DFT results

Ge1 Si2 Sn3 [Cm] by DFT (LDA) -> average volume per atom 26.1 A^3/atom
Ga4 Hg1 P4 Te1 [R3m], under biaxial strain of -3.6% in the (0001) plane by DFT (LDA) -> average volume per atom 20.9 A^3/atom
Nb1 Se4 Y1 [C2/c] by DFT-r2SCAN -> average volume per atom 24.9 A^3/atom
1T-SnSe2 [P-3m1], at p = 1 GPa by DFT (LDA) -> average volume per atom 23.8 A^3/atom; vs measured: SnSe2 (P-3m1) at ambient pressure: volume 25.74 Å³/atom (diffraction)
Ge1 Hf1 O8 Pb2 [Cmm2] by DFT-r2SCAN -> average volume per atom 12.4 A^3/atom
Hf4AlAsN2 [P-6m2] by SCAN -> average volume per atom 15.2 A^3/atom
Cd4SSe3 [Pmn21], at 4.5 GPa by DFT-HSE06 -> average volume per atom 26.1 A^3/atom
Lu2BiSbO6 [R3], -1% biaxial strain in the (0001) plane by PET-MAD-S 1.6 (machine-learned potential) -> average volume per atom 15.8 A^3/atom